Calculated properties

potassium azide (space group R-3m) by PBEsol => K_0 19 GPa; vs experiment: KN3 (I4/mcm): bulk modulus 18.6 GPa (powder, X-ray equation of state)
HgGeCl6 (space group R-3) by PBEsol => K_0 26 GPa